Simulation summary

According to r2SCAN meta-GGA, TiNi2Ga (P4/mmm, tetragonal) has an ab-plane electron-phonon resistivity at 300 K of 76.12 μΩ-cm, a phonon-induced electrical resistivity in the c direction at 300 K of 73.85 μΩ-cm, an electron-phonon interaction constant lambda of 1.149 and an electron MFP at 300 K of 2.438 nm.

At the DFT-LDA level, MgHg3S4 (P3m1, trigonal) (+4.5% shear, axes [1-100] and [0001]) (remark: doubtful: the gap is so narrow that the bands may be crossed or inverted) shows a calculated minimum direct energy gap of 0.048 eV.

According to rev-vdW-DF2, nickel monosilicide (Pmmn, orthorhombic) has a calculated bandgap of 0.00 eV. Experiment gives NiSi (Pnma) a band gap of 0 eV (metallic, no gap).

At the HSE06 hybrid DFT level, bismuth tantalate (C2, monoclinic) shows a ρ of 8.182 g/cm^3, an average nearest-neighbor distance of 1.966 Å, an a-axis length of 5.759 Å, a unit-cell parameter c of 6.141 Å, a β (conventional cell) of 109.6 degrees and a ⟨d_NN⟩ (Ta site, 4-fold coordination) of 1.940 Å. Experimentally, BiTaO4 (phase not stated) has a density of 9.149 g/cm³ (from XRD lattice parameters).

According to DFT (PBEsol), CaNbP2 (R-3m, rhombohedral) has a θ_D^el of 471.9 K.

At the HSE06+D3 level, sulfur (Cmcm, orthorhombic) shows a volume per atom of 25.8 Å³ per atom. Experimentally, S (Fddd) has a volume of 25.32 Å³/atom (diffraction).

At the PBEsol+D3(BJ) level, Al3AsSb2 (I-4m2, tetragonal) (-3% [001] uniaxial strain) shows a strain energy of 3.960 meV per atom and a σ_uniaxial (tensile > 0) of -1.544 GPa.

At the PET-OMat-S (machine-learned potential) level, CsMgAgTe2 (I-4m2, tetragonal) shows a bulk modulus B_0 of 19 GPa.

At the sX-LDA level, wurtzite cadmium telluride (P63mc, hexagonal) shows a calculated bandgap of 1.36 eV. As measured, CdTe (P63mc) has a band gap of 1.47 eV (film, UV-Vis absorption).

According to MACE-MPA-0 (machine-learned potential), BSi2P (I-42d) has a C44 of 74.59 GPa, a Poisson's ratio from the Hill-averaged bulk and shear moduli of 0.282, a Vickers hardness (empirical model) of 8.848 GPa, a longitudinal wave velocity of the polycrystalline aggregate of 8.445 km/s, a S-wave velocity of the polycrystalline material of 4.653 km/s and a θ_D^el of 625.6 K.

At the PET-OMAD-S+D3(BJ) (machine-learned potential) level, In2Ga2TeS5 (Cm, monoclinic) shows a formation energy from the elements of -0.65 eV/atom.

At the PET-OMAD-S (machine-learned potential) level, CsCl-type ruthenium aluminide (-3.6% [001] uniaxial strain) shows a volume per atom of 13.0 Å³ per atom. In the lab, unstrained RuAl (Pm-3m) shows a volume of 13.39 Å³/atom (diffraction).

At the r2SCAN meta-GGA level, RbLiCdF6 (P312, trigonal) (remark: doubtful: two programs disagree under PBEsol) shows a ⟨d_NN⟩ (Cd site, 6-fold coordination) of 2.061 Å.

According to optB88-vdW, ScRhSe (F-43m) has a formation energy from the elements of -1.07 eV/atom.

According to GW (G₀W₀@r²SCAN), SrCaTi2N4 (P4mm, tetragonal) has a calculated bandgap of 1.98 eV.

According to PET-OMat-S+D3(BJ) (machine-learned potential), monoclinic silver carbonate (biaxially strained by +0.75% in the (010) plane) has a volume per atom of 12.7 Å³ per atom. In the lab, unstrained Ag2CO3 (P21/m) shows a volume of 12.57 Å³/atom (diffraction).

According to PBEsol+DMFT, CaScTiPt2 (I-4m2, tetragonal) has a highest long-lived on-site d-electron moment in the paramagnetic (PM) phase of 0.294 Bohr magnetons, a largest instantaneous d-shell magnetic moment of 1.652 Bohr magnetons and a quasiparticle mass renormalisation of 1.147.

At the HSE06 hybrid DFT level, BiMoN3 (Cmcm, orthorhombic) shows a calculated bandgap of 0.98 eV.

At the TM level, Ti4Pt4SnSi3 (P-43m) shows a volume per atom of 17.4 Å³ per atom.

At the r2SCAN meta-GGA level, Li2CdI4 (P-42m, tetragonal) (biaxially strained by +1.2% in the (001) plane) (remark: without LO-TO splitting) shows an ω_max(Γ) of 295 cm⁻¹.

According to r2SCAN meta-GGA, FrYO2 (P63/mmc, hexagonal) has a total (electronic + ionic) dielectric constant of 18.3.

At the r2SCAN meta-GGA level, SrMg2Sn2 (I4/mmm, tetragonal) (-1.2% [110] uniaxial strain) shows a volume per atom of 28.0 Å³ per atom.

At the MS1 level, La3BiAs2 (Immm, orthorhombic) shows a formation energy from the elements of -1.45 eV/atom.

At the DFT (PBEsol) level, CuAgZnSiS4 (I-4, tetragonal) shows an electron effective mass m* of 0.19 m₀.

At the DD-r²SCANH level, wurtzite GaN (P63mc) (-1% biaxial strain in the (10-10) plane) shows a calculated minimum direct energy gap of 3.636 eV. Measurements on unstrained GaN (hexagonal, P63mc) find a band gap of 3.5 eV (0 K).

At the DFT (PBEsol) level, LaY3Pd4O10 (Pm, monoclinic) (under biaxial strain of +2.4% in the (001) plane, other dimensions fixed) (remark: doubtful) shows a ⟨ε_∞⟩ of 7.575 and a directionally averaged long-wavelength refractive index of 2.752.

At the DFT (PBEsol) level, ScGaAl2N4 (P3m1, trigonal) (external pressure of 3 GPa) shows a calculated minimum direct energy gap of 3.092 eV.

At the HSE06 hybrid DFT level, orthorhombic tungsten diphosphide (biaxially strained by +1% in the (100) plane) shows an average DOS within approximately ±0.2 eV of the Fermi level of 0.132 states/eV per atom, a strain energy of 4.165 meV per atom and an average in-plane stress (tensile positive) of 4.569 GPa.

At the r2SCAN meta-GGA level, Nb3Ru (P4/mmm, tetragonal) shows an ab-plane electron-phonon resistivity at 300 K of 8.004 μΩ-cm, a phonon-induced electrical resistivity in the c direction at 300 K of 10.11 μΩ-cm, an electron-phonon interaction constant lambda of 0.304 and an electron MFP at 300 K of 13.10 nm.

According to DFT (PBEsol), Ba2AlO3Cl (P4/nmm, tetragonal) has a bulk modulus B_0 of 65 GPa.

According to DFT-LDA, IrNi5 (Cmmm, orthorhombic) has a net magnetic moment μ of 0.38 μB per atom.

According to r2SCAN meta-GGA, SnGe (P3m1, trigonal) (biaxially strained by +0.75% in the (11-20) plane) has a volume per atom of 29.1 Å³ per atom.